Calculated properties

## ordered Hg0.4Zn0.6S in R3m
hybrid DFT (HSE06) results
calculated smallest valence-to-conduction band gap at the same k-point: 1.563 eV

## CaC4S4 in I41/amd
hybrid DFT (HSE06) results
calculated smallest valence-to-conduction band gap at the same k-point: 2.483 eV

## SnPt2S4Se2 in P3m1, -1.5% uniaxial strain along [1-100]
DD-PBE0 results
calculated smallest valence-to-conduction band gap at the same k-point: 1.413 eV

## Sc2MgSiO6 in R3
vdW-DF-C09 results
calculated smallest valence-to-conduction band gap at the same k-point: 4.628 eV

## rock-salt yttrium nitride in Fm-3m, under uniaxial strain of +3% in the [001] direction
HISS results
calculated smallest valence-to-conduction band gap at the same k-point: 2.099 eV
strain energy: 11.05 meV per atom
tension-positive uniaxial stress: 7.732 GPa
expt.: unstrained YN (Fm-3m): smallest direct gap = 1.45 eV (powder, optical absorption edge)

## InAl5As3Sb3 in P3m1
SCAN results
calculated smallest valence-to-conduction band gap at the same k-point: 0.689 eV

## B2Al4AsSb5 in P3m1
M06-HF results
calculated smallest valence-to-conduction band gap at the same k-point: 4.757 eV

## La2O3 in R-3c
GW (G0W0@r²SCAN) results
calculated smallest valence-to-conduction band gap at the same k-point: 5.487 eV
expt.: La2O3 (C-form, Ia-3): optical gap = 5.6 eV (film, onset of strong absorption, UV absorption edge)